[HSE] SrThO3 (space group Pnma): theoretical Eg (direct) = 5.49 eV
[r2SCAN+U] Ta2NiO6 (space group P4_2/mnm): cell volume per atom = 11.3 Å³/atom; vs experimental value: volume 11.33 Å³/atom (diffraction)
[r2SCAN+rVV10] (SF3)(BF4) (space group Pnma): cell volume per atom = 12.3 Å³/atom; vs experimental value: volume 13.77 Å³/atom (diffraction)
[r²SCAN] Nb3C2 (102) (space group Fddd): surface energy = 2.47 J/m²
[an estimate of Ce³⁺'s light (r2SCAN+U ΔSCF and a learned potential's force constants)] La4Sr3O9 (space group Cc): Ce(III) luminescence Stokes shift (est.) = 0.52 eV, estimated FWHM of each of the two Ce³⁺ emission bands at 300 K = 290 meV
[r2SCANh] Al8Ga7Ag16SbS32 (space group P1), non-spin-polarized: mass density = 4.30 g cm⁻³
[r²SCAN] Sc4O5 (100) (space group I4/m) (remark: on (100), nearest to Sc): r2SCAN E_act for surface dissociation of H2 (gas-phase initial state) = 0.064 eV
[HSE] YIn3Se6 (space group R3): theoretical Eg (direct) = 1.19 eV, theoretical energy gap including spin-orbit interaction = 0.99 eV
[r2SCANh] chalcopyrite AlAgSe2 (space group I-42d): theoretical Eg = 2.41 eV; vs experimental value: band gap 2.55 eV
[HSE] In3PS3 (space group P3m1): theoretical Eg (direct) = 1.42 eV
[r²SCAN] rocksaline MoMgN2: minimum splitting between the top two valence bands near the VBM = 0.70 eV, hole effective mass in the lightest direction = 0.34 m₀, maximum eigenvalue of the hole effective-mass tensor = 1.11 m₀, energy separation between the VBM and the opposite-spin valence band edge = 0.00 eV, VB1–VB2 splitting at the VBM = 1.27 eV
[r²SCAN] Tc2Si (space group I4/mmm): average formation energy E_f for a vacancy set = 1.78 eV
[r2SCAN+D4] CdI2-type RhTe2: cell volume per atom = 24.1 Å³/atom; vs experimental value: RhTe2 (Pa-3): volume 22.27 Å³/atom (diffraction)
[r²SCAN] Ga2NiSe4 (space group P-3m1): maximum atomic magnetic moment μ_max = 1.33 μB, magnetization = 0.00 T, ferromagnetic stabilization energy relative to the lowest competing magnetic order = -57 meV per magnetic atom
[r2SCAN+rVV10] HfSeS (space group P3m1): shear modulus = 26 GPa, modulus of elasticity = 63 GPa
[r²SCAN] AlCaBaO3Cl (space group P4/nmm): mass density = 4.51 g cm⁻³, ΔE vs. competing phases = 127 meV atom⁻¹, atomization energy per atom = 5.59 eV atom⁻¹
[r2SCANh] Sn15ZrS32 (space group R-3m): total magnetic moment per atom = 0.00 μB per atom
[r²SCAN] V5Ba5O14 (01-12) (space group P-3m1) (remark: may be polar): surface energy = 0.95 J/m²
[HSE06 (on a learned potential's structures, which DFT didn't relax again where its forces were small, with any size correction from that potential's own relaxations, and in HSE06's lattice)] orthoferrite FeTbO3 (remark: here with no correction for the supercell's size): HSE06 hybrid-functional diffusion barrier of oxygen vacancies along the easiest route = 0.63 eV
[r2SCAN+rVV10] Rh2NaSb (space group Fm-3m): ΔEf = -0.28 eV atom⁻¹
[r2SCAN+rVV10] Sn8FeCd7Cu16Te16S16 (113) (space group Fmm2) (remark: may be polar): surface energy = 0.49 J/m²
[G₀W₀@r2SCAN (with r2SCAN's spin-orbit coupling added)] AuBiO2 (space group P2_1/m): theoretical lowest direct G₀W₀ quasiparticle gap including SOC = 2.47 eV, theoretical energy difference between the lowest direct and fundamental quasiparticle gaps (G₀W₀ including spin–orbit coupling) = 0.71 eV
[r2SCAN+rVV10] Cu2SiSe2S (space group Imm2): ΔEf = -0.38 eV atom⁻¹
[GGA-PBEsol] InAuSr (space group Pnma): mass density = 8.68 g cm⁻³, ΔE vs. competing phases = -39 meV atom⁻¹, DOS at the Fermi level = 0.43 per eV per atom